Calculated properties

At the GGA-PBEsol level, tetragonal HfAuSi₂ [P4/nmm, No. 129] shows a volume of 16.4 Å³/atom.
According to r²SCAN, rutile VO₂ (uniaxial strain ∥ [110]: -3%) has a volume of 9.6 Å³/atom. Measurements on unstrained VO2 (P42/mnm) find a volume of 9.77 Å³/atom (diffraction).